First-principles data

[DFT-PBEsol] Ti6BSi2 in P-62m, hexagonal, (0001)-plane biaxial strain: -0.8%: strain normal to the (0001) plane = 0.660 %
[PET-MAD-S 1.6 (machine-learned potential)] In2GaAs3 in Imm2, on the lattice of In2GaSb3: shear modulus (Hill average) = 24.84 GPa, Young's modulus (Hill average) = 51.90 GPa, Poisson's ratio (Hill average) = 0.045, longitudinal speed of sound in a polycrystal = 3.436 km/s, transverse speed of sound in a polycrystal = 2.373 km/s, elastic Debye temperature = 239.9 K
[DFT-PBEsol] SnS2, two-dimensional (2D) nanosheet, cell parameters taken from PtS2: calculated smallest direct gap = 1.758 eV
[DFT-PBEsol] InGaO3 II, at p = 1.5 GPa: volume = 11 Å³ per atom [observed: InGaO3 (P63/mmc) at ambient pressure: volume = 11.42 Å³/atom (diffraction)]
[revPBE+D3] Ga2SeS in P63mc, hexagonal, (0001)-plane biaxial strain: -0.75%: volume = 23 Å³ per atom
[r2SCAN+rVV10] Sn2Ge2SeSTe2 in Pm, monoclinic: volume = 28 Å³ per atom
[SevenNet-0 (machine-learned potential)] Sr2ZrRuO6 in C2/m, monoclinic: volume = 13 Å³ per atom
[SevenNet-l3i5 (machine-learned potential)] Zn3Ru2 in P4132, cubic: shear modulus (Hill average) = 24.08 GPa, Young's modulus (Hill average) = 67.92 GPa, elastic constant C11 = 152.3 GPa, elastic constant C12 = 113.4 GPa, elastic constant C44 = 27.76 GPa
[DFT-r2SCAN] NbSSe, two-dimensional (2D) nanosheet, uniaxially strained in-plane by -1.5%, normal to a shortest lattice vector: density of states within about 0.2 eV of the Fermi level = 0.903 states/eV per atom, energy relative to the unstrained cell = 1.965 meV/atom, uniaxial stress, positive in tension = -1.329 N/m
[PET-MAD-S 1.6 (machine-learned potential)] elpasolite Cs2NaBiF6 in Fm-3m: volume = 19 Å³ per atom [observed: volume = 19.40 Å³/atom (diffraction)]
[DFT-PBE] Ti2Ga in P63/mmc, +1% uniaxial strain along [11-20]: volume = 16 Å³ per atom [observed: unstrained Ti2Ga (P63/mmc): volume = 16.15 Å³/atom (diffraction)]
[revPBE] AlMoN2 in P-3m1 (remark: without LO-TO splitting): top optical phonon = 693 cm⁻¹